| compound | space group | case | experimental value | functional | remark | result |
|---|---|---|---|---|---|---|
| CaCoNiSi2 | Imma | - | - | DFT (r2SCAN) | - | ΔH<sub>f</sub> -0.60 eV/atom |
| Cs<sub>2</sub>SCl<sub>4</sub>Br<sub>2</sub> | I4/mmm, No. 139 | - | - | hybrid DFT (HSE06) | - | ΔH<sub>f</sub> -0.98 eV/atom |
| ordered Hg<sub>0.5</sub>Zn<sub>0.5</sub>S<sub>0.75</sub>Te<sub>0.25</sub> | P4mm, No. 99 | - | - | hybrid DFT (HSE06) | doubtful: it includes the strain energy of another functional's geometry | ΔH<sub>f</sub> -0.25 eV/atom |
| TaO<sub>2</sub> | Fm-3m, No. 225 | - | - | SevenNet-0 (machine-learned potential) | - | relative energy (rutile phase = 0) 215.9 meV per atom |
| AgTeO<sub>3</sub> | C2/m, No. 12 | - | - | rev-vdW-DF2 | - | V/N 16.3 Å³ per atom |
| Mn<sub>2</sub>AlB<sub>2</sub> MAB phase | - | +1.2% biaxial strain in the (100) plane | unstrained Mn2AlB2 (Cmmm): band gap = 0 eV (metallic, no gap) | optPBE-vdW | - | theoretical E<sub>gap</sub> 0.00 eV |
| Cs<sub>2</sub>CdSnTeSe<sub>3</sub> | Cmm2, No. 35 | - | - | DFT (PBEsol) | - | V/N 33.8 Å³ per atom |
| Zr<sub>3</sub>TiS | Pm-3m, No. 221 | - | - | DFT (r2SCAN) | - | average DOS within approximately ±0.2 eV of the Fermi level 0.780 states/eV per atom |
| CaInAlSe<sub>4</sub> | I-4, No. 82 | -2% biaxial strain in the (100) plane | - | DFT (PBEsol) | - | V/N 26.7 Å³ per atom |
| AgGaS<sub>2</sub> | R-3m, No. 166 | - | AgGaS2 (I-42d): band gap = 2.7 eV | MS-PBEl | - | theoretical E<sub>gap</sub> 1.25 eV |
| ordered HfGe<sub>0.5</sub>Si<sub>0.5</sub>O<sub>4</sub> | I-4, No. 82 | +1% biaxial strain in the (001) plane | - | DFT (PBEsol) | doubtful | hole effective mass (harmonic mean over directions) 1.460 m_0 |
| ordered In<sub>0.25</sub>Al<sub>0.75</sub>As<sub>0.5</sub>P<sub>0.5</sub> | P3m1, No. 156 | -0.5% uniaxial strain along [11-20] | - | OFR2 | doubtful | effective mass of electrons 0.37 m_0 |
| Cd2Sn2Se3Te | P4mm | on the lattice of Pb2Sn2Se3Te | - | TASK | - | average DOS within approximately ±0.2 eV of the Fermi level 0.044 states/eV per atom |
| Cd<sub>3</sub>SnSi<sub>2</sub>O<sub>8</sub> | C2/m, No. 12 | - | - | hybrid DFT (HSE06) | - | theoretical E<sub>gap</sub> 2.66 eV |
| Sc<sub>2</sub>Se<sub>3</sub> | Immm, No. 71 | - | Sc2Se3 (Sc2S3 type, orthorhombic, Fddd): density = 4.55 g/cm³ (298 K) | DFT (r2SCAN) | - | crystallographic density D<sub>x</sub> 3.314 g/cc; average nearest-neighbor distance 2.526 Å; lattice parameter a 4.028 Å; lattice parameter b 6.930 Å; unit cell dimension c 11.73 Å; mean distance between the scandium site and the 6 closest atoms 2.884 Å |
| ordered CuGa<sub>0.5</sub>Al<sub>0.5</sub>O<sub>2</sub> | P-3m1, No. 164 | -0.8% biaxial strain in the (0001) plane | - | DFT (r2SCAN) | - | V/N 10.3 Å³ per atom |
| Co2NiAl | Fm-3m | +1.6% uniaxial strain along [111] | - | DFT (PBEsol) | - | average DOS within approximately ±0.2 eV of the Fermi level 0.981 states/eV per atom; average v<sub>F</sub> 2.160 10⁵ m/s; spin polarisation of the electronic states near the Fermi level -50.94 %; maximum local spin moment 0.997 Bohr magnetons; magnetocrystalline anisotropy per atom (positive favours an easy axis over an easy plane) 0.004 meV per atom; K<sub>u</sub> 0.056 MJ/m³ |
| Hf<sub>4</sub>CO | Imma, No. 74 | - | - | AM05 | doubtful: it includes the strain energy of another functional's geometry | ΔH<sub>f</sub> -1.19 eV/atom |
| 1T-ZrTe<sub>2</sub> | - | +1.2% shear strain between [11-20] and [1-100] | - | r²SCAN+D3(BJ) | - | average nearest-neighbor distance 2.898 Å; shortest bond length from Zr to its first coordination sphere 2.898 Å; distance from zirconium to the furthest atom in its first coordination sphere 2.907 Å |
| SrNbSb<sub>2</sub> | R-3m, No. 166 | - | - | PET-OMAD-S (machine-learned potential) | without LO-TO splitting | top zone-centre optical mode 206 1/cm |
| Ba<sub>5</sub>Hf<sub>4</sub>O<sub>13</sub> | I4/mmm, No. 139 | +1% uniaxial strain along [001] | - | DFT (PBEsol) | - | theoretical E<sub>gap</sub> 3.58 eV |
| ZrRuFeSn | F-43m | - | - | DFT (r2SCAN) | - | crystallographic density D<sub>x</sub> 9.572 g/cc; average nearest-neighbor distance 2.744 Å; lattice parameter a 6.338 Å; mean distance between the tin site and the 8 closest atoms 2.744 Å |
| Dy<sub>2</sub>S<sub>2</sub>Te | I4/mmm, No. 139 | - | - | DFT (PBEsol) | - | theoretical E<sub>gap</sub> 0.00 eV |
| Cs2PbHfSe4 | P2/m | - | - | DFT (r2SCAN) | - | transverse wave speed c<sub>T</sub> in a polycrystalline solid 1.876 km/s; Debye temperature (elastic) 194.6 K |